Calculated properties

HISS+SOC gives a (100)-oriented surface of tetragonal zircon bismuth vanadium tetraoxide (11.0 Å film) a calculated direct band gap of 4.062 eV.

HSE gives Fr2KAlCl6 (Fm-3m) a calculated direct band gap of 5.990 eV.

rev-vdW-DF2 gives GeHfO3 (R3m) a calculated direct band gap of 3.673 eV.

HSE03 gives a (100)-oriented surface of Ga3In2AsSb4 (Imm2) (6.6 Å film) a calculated direct band gap of 0.586 eV.

HISS gives the (11-20) surface of In3GaPSb3 (R3m) (8.8 Å film) a calculated direct band gap of 1.656 eV.

optB86b-vdW predicts that the (110) surface of AgAt (F-43m) (9.4 Å film) has a calculated direct band gap of 1.245 eV.

HSE gives the (110) surface of CdS (P42/mnm) (17.5 Å film) a calculated direct band gap of 0.571 eV. As measured, bulk CdS (P63mc) has a band gap of 2.4 eV (295 K).

HSE gives the (110) surface of Ag2CdGeSe2Te2 (Fmm2) (9.2 Å film) a calculated direct band gap of 1.602 eV.

DFT-LDA gives a (010)-oriented surface of SnSi3 (Imm2) (19.8 Å film, hydrogen-capped) a calculated direct band gap of 0.204 eV.

HSE06+D3 gives Hf2SSe3 (Pmn21) a calculated direct band gap of 1.353 eV and a directionally averaged hole effective mass (harmonic mean) of 0.293 m_0. When Hf2SSe3 (alloy, P-3m1) is measured, the band gap is 1.35 eV (300 K, optical absorption edge).

N12-SX gives a (11-20)-oriented surface of KCs4H5 (R-3m) (4.3 Å film) a calculated direct band gap of 2.856 eV.

HSE gives a (100)-oriented surface of CuAgCs2Br6 (I4/mmm) (11.1 Å film) a calculated direct band gap of 1.043 eV.